{"formula": "Al7As3Sb4", "sg": "R3m", "xc": "r²SCAN", "mean atomic volume [Å³/atom]": 26.6}
{"formula": "Y3AlO6", "sg": "Cmc21", "case": "at 9 GPa", "xc": "r²SCAN", "mean atomic volume [Å³/atom]": 12.4}
{"formula": "trimanganese dinitride", "sg": "I4/mmm", "case": "+1% biaxial strain in the (001) plane", "xc": "GGA-PBEsol", "remark": "not the ground state", "mean atomic volume [Å³/atom]": 9.4}
{"formula": "FeCo2Ga3", "sg": "P4/mmm", "xc": "HSE06", "remark": "doubtful: the cell isn't fully relaxed", "mean atomic volume [Å³/atom]": 12.9}
{"formula": "trilead tetraoxide", "sg": "Pbam", "xc": "optB88-vdW", "mean atomic volume [Å³/atom]": 17.6, "experiment": "Pb3O4 (P42/mbc): volume 18.20 Å³/atom (293 K, diffraction)"}
{"formula": "Cs2HgSe2", "sg": "C2/m", "xc": "GGA-PBEsol", "mean atomic volume [Å³/atom]": 42.2, "experiment": "Cs2HgSe2 (Pbam): volume 39.83 Å³/atom (100 K, diffraction)"}
{"formula": "Na2La2AsCl5", "sg": "I4/mmm", "xc": "r2SCAN+D3(BJ)", "mean atomic volume [Å³/atom]": 31.3}
{"formula": "NaLaPb2O6", "sg": "P4/mmm", "xc": "r²SCAN", "mean atomic volume [Å³/atom]": 15.0}
{"formula": "Ca5TaSb3O15", "sg": "P3m1", "xc": "r²SCAN", "mean atomic volume [Å³/atom]": 12.7}
{"formula": "ordered In0.75Al0.25P", "sg": "R-3m", "xc": "GGA-PBEsol", "mean atomic volume [Å³/atom]": 19.2}
{"formula": "dipotassium peroxide", "sg": "Cmce", "case": "+1.5% uniaxial strain along [100]", "xc": "LDA", "mean atomic volume [Å³/atom]": 17.4, "experiment": "unstrained KO (Cmce): volume 19.10 Å³/atom (diffraction)"}
{"formula": "Pt2ZnGe2", "sg": "P-3m1", "case": "at 8 GPa", "xc": "vdW-DF3-opt2", "mean atomic volume [Å³/atom]": 16.1}
{"formula": "NbV8Mo", "sg": "C2/m", "xc": "r²SCAN", "mean atomic volume [Å³/atom]": 14.0}
{"formula": "UBi", "sg": "Fm-3m", "xc": "GGA-PBEsol", "mean atomic volume [Å³/atom]": 30.4, "experiment": "volume 32.22 Å³/atom (diffraction)"}
{"formula": "WMn2Ge", "sg": "P4/mmm", "case": "+2.25% biaxial strain in the (001) plane", "xc": "r²SCAN", "mean atomic volume [Å³/atom]": 12.9}
{"formula": "RbLiAuBr4", "sg": "Pmmm", "xc": "LDA", "mean atomic volume [Å³/atom]": 28.2}
{"formula": "In6TeSe2S3", "sg": "P3m1", "case": "-1% uniaxial strain along [11-20]", "xc": "optPBE-vdW", "mean atomic volume [Å³/atom]": 30.5}
{"formula": "PdNi5", "sg": "C2/m", "case": "spins ferromagnetic", "xc": "GGA-PBEsol", "mean atomic volume [Å³/atom]": 11.2}
{"formula": "MnIr2", "sg": "Cmcm", "xc": "GGA-PBEsol", "remark": "not the ground state; doubtful", "mean atomic volume [Å³/atom]": 12.9}
{"formula": "Mn2In", "sg": "Cmcm", "xc": "HSE06", "remark": "not the ground state; doubtful: it relaxed to a cell whose proportions differ from the given one's by over 8%", "mean atomic volume [Å³/atom]": 18.9}
{"formula": "ordered In0.6Ga0.4As0.6Sb0.4", "sg": "Imm2", "case": "-1.5% uniaxial strain along [010]", "xc": "MACE-MPA-0 (machine-learned potential)", "mean atomic volume [Å³/atom]": 29.5}
{"formula": "LuAu2", "sg": "P6/mmm", "case": "+3.6% uniaxial strain along [0001]", "xc": "HSE06", "mean atomic volume [Å³/atom]": 21.6}
{"formula": "tungsten diphosphide", "sg": "I4/mcm", "xc": "GGA-PBEsol", "mean atomic volume [Å³/atom]": 14.3, "experiment": "WP2 (Cmc21): volume 14.64 Å³/atom (diffraction)"}
{"formula": "YZnGa", "sg": "Imm2", "xc": "CHGNet 0.3.0 (machine-learned potential)", "mean atomic volume [Å³/atom]": 20.2}